formula; space group; theory; volume [Å³ per atom]; measured
LiSb₂Sr; P4/nmm; r2SCAN+rVV10; 28.5; -
HfN₂Y₂; R-3m; DFT-PBEsol; 16.2; -
AsInTeZn; I2₁2₁2₁; r2SCAN+rVV10; 28.1; -
matlockite-type BaIF; P4/nmm; DFT-HSE06; 29.7; volume = 28.74 Å³/atom (diffraction)
Ca₂PdPt₂; Immm; DFT-r2SCAN; 20.9; -
As₂Hg; P-3m1; r2SCAN+rVV10; 26.9; -
AlCuTe₄Zn₂; I-4; r2SCAN+rVV10; 27.6; -
Er₅GeS₅; C2/m; DFT-r2SCAN; 23.0; -
CuInLa; P-62m; r2SCAN+rVV10; 23.1; -
CoFe₄; I4/mmm; DFT-r2SCAN; 11.5; -
LiO₂Ta; P6₃/mmc; r2SCAN+D4; 9.4; -
GaPSr; Cmcm; DFT-r2SCAN; 24.7; -